Calculated properties

| crystal | symmetry | system | observed | functional | remark | result |
|---|---|---|---|---|---|---|
| C$_6$H$_8$Cl$_6$Cu$_2$N$_4$ | P$\bar{1}$, no. 2 | - | - | optB88-vdW | not the ground state | largest local magnetic moment (spin contribution) 0.492 Bohr magnetons |
| gamma-TiAl | - | [110], [001] shear strain component = +4.5% | - | PET-OMAD-S (machine-learned potential) | - | strain-induced change in total energy 10.92 meV/atom; shear stress 4.930 GPa |
| Cu2HgSiS2Se2 | Fmm2 | - | - | DFT-PBEsol | - | CBM effective mass 0.10 m_e |
| CaCu$_3$O$_4$ | Cmmm, no. 65 | ε_[010] = -1.5%, uniaxial | - | DFT-PBEsol | - | DOS near E$_F$ (about ±0.2 eV) 0.328 states/eV per atom; DOS spin polarization near E$_F$ -0.74 %; largest local magnetic moment (spin contribution) 0.128 Bohr magnetons |
| Nb$_2$Pt$_2$GeSi | Pmc2$_1$, no. 26 | - | - | DFT-PBEsol | - | DOS near E$_F$ (about ±0.4 eV) 0.593 states/eV per atom |
| BiGaWO6 | P312 | - | - | DFT-r2SCAN | - | volume 13 Å3/atom |
| VCu$_8$ | I4/mmm, no. 139 | - | - | PBEsol+DMFT | not the ground state | max. long-lived d moment (PM state) 2.639 Bohr magnetons; largest instantaneous d-shell magnetic moment 3.019 Bohr magnetons |
| Rb5AgO2Te | P4/mmm | on the lattice of Cs5AgO2Te | - | MACE-MPA-0 (machine-learned potential) | - | C$_{44}$ 5.88 GPa; Hill-averaged Poisson ratio 0.213; polycrystalline P-wave velocity 2.374 km/s; S-wave velocity of the polycrystalline material 1.434 km/s; θ$_D$ from elastic constants 137.8 K |
| LaAu$_4$Ge$_3$ | P4/mmm, no. 123 | - | - | r2SCAN+D3(BJ)-ATM+SOC | - | DOS near E$_F$ (about ±0.2 eV) 0.375 states/eV per atom |
| Hf$_2$Pt$_2$Co$_2$ZnGa | P$\bar{4}$m2, no. 115 | at p = 3 GPa | - | DFT-PBEsol | - | (V − V$_0$)/V$_0$ -1.485 % |
| AuCu$_2$Li | I$\bar{4}$m2, no. 119 | biaxially strained by +0.8% in the (110) plane | - | vdW-DF3-opt1 | - | volume 13 Å3/atom |
| D022 VAl$_3$ | - | - | - | SCAN | - | DOS near E$_F$ (about ±0.2 eV) 0.206 states/eV per atom; average electron speed at the Fermi level 2.008 10⁵ m/s |
| BaSrNiSbO$_6$ | F$\bar{4}$3m, no. 216 | - | - | DFT-r2SCAN | - | lattice constant a 7.929 Å; density ρ 6.680 g/cm^3; mean nearest-neighbour (NN) spacing 2.136 Å; shortest Sr–X distance (X in the first shell) 2.804 Å; longest Sr bond length in the first coordination shell 2.804 Å |
| TlVF$_8$ | Amm2, no. 38 | ε_[001] = -1%, uniaxial | - | DFT-r2SCAN | - | volume 13 Å3/atom |
| TaCo | Pm$\bar{3}$m, no. 221 | - | - | DFT (LDA) | not the ground state; doubtful | volume 13 Å3/atom |
| BaV$_4$O$_9$ | Pmmn, no. 59 | - | - | DFT-PBEsol | - | E$_{form}$ -2.6 eV/atom |
| C$_2$H$_6$Mg | P2$_1$/c, no. 14 | - | - | DFT (LDA) | - | CBM effective mass 0.45 m_e |
| C$_2$H$_8$BrN | C2/m, no. 12 | in the C$_2$H$_8$IN lattice | - | HSE06+D3 | - | mean nearest-neighbour (NN) spacing 1.176 Å; mean bond length between the Br site and its 2 nearest neighbours 2.274 Å |
| SrCd$_5$Bi$_4$ | P$\bar{3}$m1, no. 164 | ε_[11$\bar{2}$0] = -0.5%, uniaxial | - | SOGGA | - | DOS near E$_F$ (about ±0.2 eV) 0.273 states/eV per atom |
| MgZn5Se2Te4 | P3m1 | -2.4% biaxial strain in the (0001) plane | - | GLLB-SC | - | calculated smallest valence-to-conduction band gap at the same k-point 1.244 eV |
| TaNbO$_5$ | Cm, no. 8 | [001], [010] shear strain component = +1.5% | - | MACE-MPA-0 (machine-learned potential) | - | strain-induced change in total energy 0.346 meV/atom; shear stress 0.385 GPa |
| Al5SiS4 | I4/m | - | - | MGGAC | - | DOS near E$_F$ (about ±0.2 eV) 0.229 states/eV per atom |
| CaTeO$_3$ | P2$_1$/c, no. 14 | - | - | DFT-PBEsol | - | lattice constant a 6.433 Å; length of lattice vector b 6.908 Å; unit-cell edge length c 8.384 Å; density ρ 4.769 g/cm^3; mean nearest-neighbour (NN) spacing 1.991 Å; β (conventional cell) 126.3 deg |
| F | I4/m | at 8 GPa | - | vdW-DF-cx | - | volume 11 Å3/atom |
| C6H11NO5 | P1 | at 4 GPa | C6H11NO5 (P1) at ambient pressure: volume = 8.15 Å³/atom (150 K, diffraction) | r2SCAN+D3(BJ) | - | volume 7 Å3/atom |
| VZrPtSe$_6$ | P3m1, no. 156 | - | - | DFT (LDA) | - | DOS near E$_F$ (about ±0.2 eV) 0.388 states/eV per atom; DOS spin polarization near E$_F$ 62.26 %; largest local magnetic moment (spin contribution) 1.254 Bohr magnetons |
| HfSn$_2$S$_6$ | C2/m, no. 12 | - | - | HSE06+D3(BJ) | doubtful: it includes the strain energy of another functional's geometry | E$_{form}$ -1.0 eV/atom |
| TaB12 | Fm-3m | - | - | BEEF-vdW | - | Hill-averaged Poisson ratio 0.206; polycrystalline P-wave velocity 9.601 km/s; S-wave velocity of the polycrystalline material 5.844 km/s; θ$_D$ from elastic constants 977.8 K |
| BaSrIn$_4$O$_8$ | P$\bar{3}$1m, no. 162 | - | - | SG4 | - | CBM effective mass 0.26 m_e |
| Sn5HgSe6 | C2/m | - | - | MACE-MPA-0 (machine-learned potential) | without LO-TO splitting | highest Γ-point phonon frequency 133 cm⁻¹ |
| YSc$_3$Pd$_8$Cu$_4$ | Immm, no. 71 | ε_[001] = +0.75%, uniaxial | - | PET-OMat-S (machine-learned potential) | - | volume 16 Å3/atom |
| Ag$_2$RuBr$_6$ | R$\bar{3}$, no. 148 | - | - | r2SCAN+rVV10 | - | volume 26 Å3/atom |